First-principles data

- HgN<sub>2</sub> in C2/m, #12: DFT (PBEsol) volume 25.5 Å³ per atom
- YNi<sub>2</sub>Ge<sub>2</sub> in P4/nmm, #129: DFT (PBEsol) volume 15.5 Å³ per atom
- La3Pd4Cu4 in Immm: DFT (PBEsol) volume 18.8 Å³ per atom
- Be2GeSiAs4 in I-4: HSE06 hybrid DFT volume 19.2 Å³ per atom
- Pt<sub>9</sub>AuSn<sub>2</sub> in P4/mmm, #123: HISS volume 15.8 Å³ per atom
- HfSnPtSe<sub>6</sub> in R3, #146, external pressure of 1 GPa: r2SCAN+D3(BJ) volume 24.0 Å³ per atom
- SiO<sub>2</sub> in P2<sub>1</sub>/c, #14, under biaxial strain of -3% in the (001) plane: DFT (PBEsol) volume 15.5 Å³ per atom [experiment: unstrained SiO2 (P3221): volume 12.55 Å³/atom (diffraction)]
- Ba<sub>6</sub>SbP<sub>5</sub> in P31m, #157: GAM volume 36.1 Å³ per atom
- Ru<sub>7</sub>Co in Fm-3m, #225: GFN1-xTB (tight binding) volume 13.6 Å³ per atom
- K<sub>2</sub>NiBr<sub>4</sub> in I4/mmm, #139: r2SCAN meta-GGA volume 30.6 Å³ per atom
- Sn<sub>3</sub>PtNi<sub>12</sub> in P4/mmm, #123: DFT (PBEsol) volume 12.2 Å³ per atom
- ordered Pb2Cu2Te0.5S0.5Se2 in P-1: vdW-DF3-opt2 volume 23.1 Å³ per atom
- TaS<sub>2</sub> in R-3m, #166, external pressure of 4 GPa: DFT-LDA volume 17.3 Å³ per atom [experiment: TaS2 (Fmm2) at ambient pressure: volume 35.06 Å³/atom (diffraction)]
- Ir<sub>2</sub>ZnGa in Fm-3m, #225: PET-MAD-S 1.6 (machine-learned potential) volume 13.5 Å³ per atom
- CoAgNi<sub>6</sub> in P2/m, #10: HSE06 hybrid DFT (remark: doubtful: the cell isn't fully relaxed) volume 12.3 Å³ per atom
- InGa<sub>6</sub>As<sub>7</sub> in R3, #146: r2SCAN meta-GGA volume 23.5 Å³ per atom
- TiMnPtAl in F-43m, #216: PET-OMat-S (machine-learned potential) volume 13.7 Å³ per atom
- Pb<sub>2</sub>BiTaO<sub>6</sub> in P4/mmm, #123, external pressure of 6 GPa: r2SCAN meta-GGA volume 14.6 Å³ per atom
- MgBi<sub>2</sub>O<sub>6</sub> in P-31m, #162: r2SCAN meta-GGA volume 12.9 Å³ per atom
- Cd<sub>2</sub>HgS<sub>2</sub>Te in Cm, #8, external pressure of 3 GPa: DFT (PBEsol) volume 26.4 Å³ per atom
- La2Zr2O7 in Fd-3m, +2% biaxial strain in the (001) plane: DFT (PBEsol) volume 14.4 Å³ per atom [experiment: unstrained La2Zr2O7 (Fd-3m): volume 14.35 Å³/atom (diffraction)]
- CuInBr4 in C2/m, +2.4% biaxial strain in the (100) plane: rev-vdW-DF2 volume 27.8 Å³ per atom
- Ni<sub>5</sub>GaP in P4/mmm, #123: HSE06 hybrid DFT volume 11.2 Å³ per atom
- V<sub>2</sub>GaS<sub>4</sub> in Fd-3m, #227: r2SCAN meta-GGA (remark: not the ground state) volume 18.4 Å³ per atom
- NaCaSb in F-43m, #216: PBEsol+D3 volume 31.8 Å³ per atom
- 9R-BaRuO<sub>3</sub> in R-3m, #166, +1.5% axial strain in the [1-100] direction: r2SCAN meta-GGA volume 13.8 Å³ per atom [experiment: unstrained BaRuO3 (R-3m): volume 13.78 Å³/atom (diffraction)]
- BaSrLaTaO6 in Cm, -1.5% uniaxial strain along [001]: r2SCAN meta-GGA volume 15.6 Å³ per atom
- Cs<sub>2</sub>NpBr<sub>6</sub> in Fm-3m, #225: PBEsol+U (remark: not the ground state) volume 36.9 Å³ per atom
- Sc2GaF9 in P-3m1: r2SCAN meta-GGA volume 15.4 Å³ per atom
- CrMn<sub>3</sub>Ni<sub>2</sub> in Amm2, #38, under biaxial strain of +2.4% in the (001) plane: r2SCAN+rVV10 volume 10.7 Å³ per atom
- PtRu8 in I4/mmm: DFT (PBEsol) volume 13.5 Å³ per atom
- Mn4Fe in I4/m: r2SCAN meta-GGA volume 11.0 Å³ per atom